According to SevenNet-l3i5 (machine-learned potential), trigonal Ti₅Cu₇ [P3̄m1] has an elastic tensor component C44 of 33.94 GPa, an isotropic Poisson ratio (VRH) of 0.367, a polycrystalline longitudinal sound velocity of 5.477 km/s, a transverse wave speed c_T in a polycrystalline solid of 2.509 km/s and a Debye temperature derived from elastic moduli of 349.4 K. According to r²SCAN, A15 Cr₃Pt (under biaxial strain of +2.25% in the (111) plane) has a volume per atom of 12.6 A^3/atom. As measured, unstrained Cr3Pt (Pm-3n) has a volume of 13.03 Å³/atom (diffraction).